Computed values

compound & space group & case & method & result & lab value \\
\hline
trigonal NaSr$_{6}$Ni$_{8}$Ir$_{2}$Zn$_{3}$Si$_{2}$ & P-3m1 & - & r2SCAN+rVV10 & incompressibility 46 GPa & - \\
monoclinic Bi$_{10}$Cu$_{11}$Sb$_{2}$S$_{23}$ & Pm & - & r2SCAN & heat of formation -0.32 eV/atom & - \\
rhombohedral Hf$_{8}$Ti$_{24}$CuC$_{20}$S$_{16}$ & R-3m & no spin & r2SCAN & atomic volume 13.2 Å3/atom & - \\
(112)-oriented orthorhombic RuOsP surface & Pnma & - & r2SCAN & specific surface energy 1.90 J m-2 & - \\
rhombohedral AgW$_{19}$Te$_{6}$Se$_{32}$ & R3 & - & r2SCAN+rVV10 & rigidity modulus 23 GPa; Young's modulus 55 GPa & - \\
Ti6Fe5In2 & Cmmm & - & r2SCAN & area-averaged γ of the equilibrium crystal shape (ECS) 1.27 J m-2; area fraction of the dominant facet family in the Wulff shape 53 %; degree of flatness of the equilibrium particle shape 2.23; elongation of the equilibrium crystal habit 1.04; E$_{form}$ (5 nm NP) -0.005 eV/atom & - \\
(100)-oriented orthorhombic SbC$_{2}$N$_{2}$F$_{5}$ surface & Cmcm & - & r2SCAN+rVV10 & specific surface energy 0.16 J m-2 & - \\
NaB9As2P8 & C222 & - & PBEsol & heat of formation -0.38 eV/atom & - \\
(130)-oriented orthorhombic Mg$_{2}$SiO$_{4}$ surface & Cmc2$_{1}$ & - & r2SCAN & ionization energy 5.56 eV & - \\
triclinic Ca$_{4}$TiN$_{4}$ & P-1 & - & r2SCAN & rigidity modulus 48 GPa; Young's modulus 125 GPa & - \\
trigonal Ba$_{3}$Nb$_{6}$Si$_{4}$O$_{26}$ & P31m & - & r2SCAN & atomic volume 14.2 Å3/atom & Ba3Nb6Si4O26 (P-62m): volume 14.04 Å³/atom (diffraction) \\
PdAg3 & Pm-3m & - & r2SCAN & rigidity modulus 33 GPa; Young's modulus 92 GPa & - \\